Q: What does r2SCAN give for Mn7 Pd9 [I4/mmm]?
A: The K0 is 146 GPa.

Q: What does r2SCAN give for Cr1 O5 V2 [Cmcm]?
A: The K0 is 202 GPa.

Task: estimate the r2SCAN result for rhombohedral LaOF.
Answer: K0 119 GPa

Q: What does r2SCAN give for Mo6 N39 Ti30 W1 [P-31m]?
A: The K0 is 289 GPa.

Q: What does r²SCAN+rVV10 give for S3 Se2 Ta11 [P2_1/m]?
A: The K0 is 125 GPa.

Q: What does r2SCAN give for B1 O1 Ti3 [P2_1/c]?
A: The K0 is 203 GPa.

Q: What does r2SCAN give for TiV2Tc2Co [Pmma]?
A: The K0 is 226 GPa.

Q: What does r2SCAN give for Al1 I6 La1 [P-1]?
A: The K0 is 4 GPa.

Q: What does r²SCAN+rVV10 give for Ge1 In1 Na1 Se4 [P1]?
A: The K0 is 22 GPa.

Task: estimate the r²SCAN+rVV10 result for Bi1 Ca3 I3 [I4_132].
Answer: K0 22 GPa

Q: What does r2SCAN give for Sc5RuS4 [I4/m]?
A: The K0 is 81 GPa.

Experiment gives VN (Fm-3m) a bulk modulus of 267.7 GPa (film, from elastic constants measured by line-focus acoustic microscopy).
Q: What does r2SCAN give for WC-type VN [P-6m2]?
A: The K0 is 358 GPa.

Q: What does r²SCAN+rVV10 give for K4 S4 Sn1 [P-43n]?
A: The K0 is 25 GPa.

Q: What does r2SCAN give for V2P [Pnma]?
A: The K0 is 219 GPa.

Task: estimate the r2SCAN result for B2 Co3 Gd1 [P6/mmm].
Answer: K0 205 GPa

Q: What does r2SCAN give for Ag3 Hg1 O12 Ru4 [R3m]?
A: The K0 is 145 GPa.

Task: estimate the r2SCAN result for Hf11 Ni1 O24 [P-1].
Answer: K0 218 GPa

Q: What does r²SCAN+rVV10 give for Li1 P1 Sn1 [R3m]?
A: The K0 is 34 GPa.

Task: estimate the r2SCAN result for Li1 Na2 Pd2 [I4/mmm].
Answer: K0 26 GPa

Task: estimate the r2SCAN result for Nb4 Sb1 Si2 Ti1 [I4/mcm].
Answer: K0 182 GPa

Q: What does r²SCAN+rVV10 give for Cs5Cd4As2Te2I3 [P4/mmm]?
A: The K0 is 21 GPa.

Task: estimate the r²SCAN+U+rVV10 result for Cu1 O7 S2 [C2/c].
Answer: K0 37 GPa

Q: What does r2SCAN give for Hf3Au2C2 [R-3m]?
A: The K0 is 174 GPa.

Q: What does PBEsol give for Ca2 Ge4 Ti3 [P2_1/c]?
A: The K0 is 93 GPa.